{"formula": "VNi4Mg13O18", "sg": "P4/nmm, No. 129", "xc": "r²SCAN+U", "theoretical least direct gap [eV]": 1.46}
{"formula": "Rb2SrPbF6", "sg": "P21/c", "xc": "r²SCAN+U", "theoretical least direct gap [eV]": 5.48}
{"formula": "Al2Fe4WTi", "sg": "I41/amd, No. 141", "xc": "DFT-HSE06", "theoretical least direct gap [eV]": 1.25, "theoretical band gap with spin-orbit coupling [eV]": 1.17}
{"formula": "HgTe4", "sg": "P3121, No. 152", "xc": "DFT-HSE06", "theoretical least direct gap [eV]": 1.30}
{"formula": "SnTe", "sg": "P41212, No. 92", "xc": "rev-vdW-DF2", "theoretical least direct gap [eV]": 0.59, "measured": "SnTe (Fm-3m): band gap = 0.2 eV"}
{"formula": "Mg2BaSb2", "sg": "P-3m1, No. 164", "xc": "DFT-HSE06", "theoretical least direct gap [eV]": 2.15, "theoretical band gap with spin-orbit coupling [eV]": 1.13}
{"formula": "Rb4SiO4", "sg": "I-4", "xc": "r²SCANh", "theoretical least direct gap [eV]": 3.73, "theoretical band gap with spin-orbit coupling [eV]": 3.59, "density [g/cm³]": 3.87, "energy above competing phases [meV/atom]": 61}
{"formula": "GaBeBr3", "sg": "P21/c, No. 14", "xc": "DFT-HSE06", "theoretical least direct gap [eV]": 4.09}
{"formula": "La2O2Te", "sg": "I4/mmm", "xc": "DFT-HSE06", "theoretical least direct gap [eV]": 3.06, "theoretical band gap with spin-orbit coupling [eV]": 2.58}
{"formula": "Zn2SnSe4", "sg": "I-4", "xc": "DFT-HSE06", "theoretical least direct gap [eV]": 1.77}
{"formula": "LiMg2CdAlS5", "sg": "C2", "xc": "DFT-HSE06", "theoretical least direct gap [eV]": 4.17}
{"formula": "VCuKRbSe4", "sg": "C2, No. 5", "xc": "DFT-HSE06", "theoretical least direct gap [eV]": 1.87}
{"formula": "ordered CdTe0.8Se0.2", "sg": "P3m1, No. 156", "xc": "DFT-HSE06", "theoretical least direct gap [eV]": 1.17, "theoretical band gap with spin-orbit coupling [eV]": 0.87, "measured": "CdTe0.8Se0.2 (alloy, F-43m): band gap = 1.43 eV (photoluminescence)"}
{"formula": "Sc5AsS6", "sg": "P1, No. 1", "xc": "r²SCANh", "theoretical least direct gap [eV]": 1.86, "theoretical band gap with spin-orbit coupling [eV]": 1.31, "density [g/cm³]": 3.20, "energy above competing phases [meV/atom]": 35}
{"formula": "GaRbSe2", "sg": "C2/c, No. 15", "xc": "DFT-HSE06", "theoretical least direct gap [eV]": 2.92, "theoretical band gap with spin-orbit coupling [eV]": 2.89}
{"formula": "WSc2O6", "sg": "P321, No. 150", "xc": "DFT-HSE06", "theoretical least direct gap [eV]": 4.67, "theoretical band gap with spin-orbit coupling [eV]": 4.49}